Simulation summary

According to vdW-DF3-opt2, FLi (space group I4/mmm) has a lowest optical phonon at the zone centre (negative if imaginary) of 174.4 cm⁻¹.
According to PBEsol, BW₂ (space group I4/mcm) has a volume of 12.1 Å³/atom. In experiments on it, the volume is 12.26 Å³/atom (diffraction).
At the PBEsol level, CuMg₂Sn (space group F-43m) (with the lattice vectors of Li₂CuSn) shows a calculated band gap of 0.00 eV.
According to sX-LDA, As5AlN3P3 (space group P3m1) has a calculated band gap of 0.00 eV.
At the N12 level, F₆HgRh (space group R-3) (remark: doubtful: it includes the strain energy of another functional's geometry) shows a formation energy of -1.53 eV/atom.
At the PBEsol level, F₆InSr (space group Fm-3m) (with the lattice vectors of CaInF₆) shows a density of states within about 0.2 eV of the Fermi level of 1.914 states/eV per atom.
According to HSE06, Ga₂NP (space group P4/mmm) has a density of states within about 0.4 eV of the Fermi level of 0.286 states/eV per atom and a highest zone-centre vibration of the computed cell of 408.8 cm⁻¹.
According to PET-OMAD-S+D3(BJ) (machine-learned potential), AsLiPb (space group P4/nmm) has a lowest optical phonon at the zone centre (negative if imaginary) of 53.24 cm⁻¹.
According to Stillinger-Weber (force field), HgS₆Se₂Zn₇ (space group P3m1) has a lowest optical phonon at the zone centre (negative if imaginary) of 27.15 cm⁻¹.
At the HSE06 level, HfNiSi₃Zr (space group Amm2) shows a density of states within about 0.2 eV of the Fermi level of 0.406 states/eV per atom.
According to HSE06, HgBe4Se4Te (space group Imm2) has a density of 5.585 g/cm³, a mean distance to the nearest neighbour of 2.312 Å, a lattice constant a of 3.812 Å, a lattice constant b of 3.813 Å, a lattice constant c of 27.82 Å and a mean distance from the Be site to its 4 nearest neighbours of 2.300 Å.
At the PET-OMat-S (machine-learned potential) level, Ag2HfAs2 (space group P-3m1) shows a formation energy of -0.28 eV/atom.